DFT results

crystal  symmetry  case  functional  result  lab value
LiNaNb2O6  R3, No. 146  under 1.5 GPa  PBEsol  wavenumber of the lowest-lying optical phonon at the Brillouin zone centre (negative if imaginary) 127.6 1/cm; direction-averaged optical dielectric constant 5.411; directionally averaged long-wavelength refractive index 2.326; birefringence (ne − no) -0.051  -
L10 NiFe  P4/mmm  +1.2% biaxial strain in the (001) plane  MACE-MPA-0 (machine-learned potential)  strain energy per atom 2.749 meV atom⁻¹; average of the two in-plane principal stresses (tension taken as positive) 3.104 GPa  -
CNNbTi  P3m1, No. 156  -  MACE-MPA-0 (machine-learned potential)  arithmetic mean of the Voigt and Reuss shear moduli 130.5 GPa; Hill-averaged Young's modulus 340.6 GPa; c11 496.8 GPa; c12 190.4 GPa; c13 187.1 GPa; c33 495.1 GPa  CNNbTi (alloy, Fm-3m): Young's modulus 460 GPa (sound velocity)
Ga7AlP8  P-4m2  -1.2% biaxial strain in the (001) plane  MACE-MPA-0 (machine-learned potential)  mean atomic volume 21 Å³ per atom  -